First-principles data

Crystal	Space group	System	Method	Remark	Result	observed
monoclinic titanium tantalum silicide (TiTaSi₄)	P2₁/m	(010) surface plane, slab thickness = 5.3 Å	RPBE	doubtful: it includes the strain energy of another functional's geometry	specific surface energy 1.4 J m⁻²	-
GaAl2P3	Imm2	(010) surface, 5.8 Å film	HSE06@PBE	-	calculated direct gap Eg,dir 1.430 eV	-
CuAu-ordered InGaSb₂	-	Ru_Ga center, site fraction 1/8	PBE	-	unit-cell edge length a 4.538 angstrom; c 6.411 angstrom; mean distance between the dopant and its 4 nearest neighbours 2.569 angstrom; relative change in volume per atom -0.739 %	-
cubic vanadium nickel silicide (VNiSi)	F4̄3m	neutral Ni_V center, periodic cell with 24 atoms	PBE	-	total magnetization of the cell 2.786 μB; highest spin moment of any atom 0.498 μB	-
orthorhombic HfSiO₄ (hafnium silicate)	Cmmm	(010) surface plane, slab thickness = 9.8 Å	HSE06@PBE	-	calculated direct gap Eg,dir 3.057 eV	-
rhombohedral VSiC₂	R3m	(112̄0) surface plane, slab thickness = 6.2 Å	PBEsol	-	specific surface energy 2.3 J m⁻²	-
trigonal Zn₃STe₂	P3m1	(112̄0) surface plane, slab thickness = 4.1 Å	PBEsol	-	mean nearest-neighbour distance 2.405 angstrom; z_max − z_min of the slab's atomic positions 2.802 angstrom; smallest interatomic separation 2.247 angstrom	-
monoclinic Ti₆C₅N	C2/m	-	PET-OMAD-S (machine-learned potential)	-	lowest q = 0 optical phonon frequency ν_opt (minus sign if imaginary) 239.2 cm⁻¹	-
CdHgSSe	R3m	(11-20) surface, 6.4 Å film	PBEsol	-	EA 4.5 eV	-
orthorhombic Si₃GeSn₂	Imm2	-	HSE06@PBE	-	calculated band gap 0.7 eV	-
ScNbSi2	Pmn21	-	PBEsol	-	unit-cell edge length a 3.659 angstrom; b 6.876 angstrom; c 5.128 angstrom; calculated density 4.995 g/cm^3; mean nearest-neighbour distance 2.520 angstrom; smallest interatomic separation 2.408 angstrom	-
phenacite-type germanium nitride	-	(0001) surface plane, slab thickness = 7.7 Å	PBE+D3	-	EA 5.2 eV	-
trigonal titanium platinum selenide (TiPtSe₄)	P3̄m1	S_Se center (next to 3 Ti), site fraction 1/16	PBE+D3(BJ)	-	unit-cell edge length a 3.629 angstrom; c 10.81 angstrom; mean distance between the dopant and its 3 nearest neighbours 2.439 angstrom; relative change in volume per atom -0.584 %	-
monoclinic HfZrS₂Se₂	Pm	Br_Se center (next to 2 Hf and 1 Zr), site fraction 1/8	PBE+D3(BJ)	-	ΔE_sub -0.4 eV	-
tetragonal PbSiGe₂	P4̄m2	-	PET-MAD-S 1.6 (machine-learned potential)	-	highest zone-center phonon frequency of the computed cell 354.7 cm⁻¹; SiGe–PbGe mixing energy (F4̄3m endmembers as reference) 68.40 meV per atom	-
KTlI2	P4/mmm	neutral Cu interstitial, 32-atom cell, from the pure elements	MACE-MPA-0 (machine-learned potential)	-	defect formation enthalpy ΔHf 0.9 eV	-
monoclinic Sn₂Ge₂SSe₃	Pm	-	rev-vdW-DF2	-	effective mass of electrons 0.22 m₀	-
MoSiC2	P3m1	(11-20) surface, 9.4 Å film	PBE	-	mean nearest-neighbour distance 1.901 angstrom; z_max − z_min of the slab's atomic positions 8.034 angstrom; smallest interatomic separation 1.811 angstrom	-
Ta2V2TeSe7	-	sheet	RPBE	-	total magnetic moment per atom 0.2 μB/atom	-
ZnGaPS	R3m	(11-20) surface, 3.8 Å film	PBE	-	EA 3.3 eV	-
In3AsSb2	P-3m1	-	PBEsol	-	atomic volume 26 Å3/atom	-
triclinic HfSnGeSiO₈	P1̄	-	PBEsol	-	calculated band gap 1.7 eV	-
hexagonal tantalum niobium phosphide (TaNb₂P₃)	P6̄m2	-	PBE	-	unit-cell edge length a 3.327 angstrom; c 10.02 angstrom	-
3R-niobium diselenide	R3m	2D sheet, 4L	PBEsol	doubtful: the result may have an error that comes from the set-up or the analysis	work function Φ 5.6 eV	NbSe2 (P63/mmc): work function 5.9 eV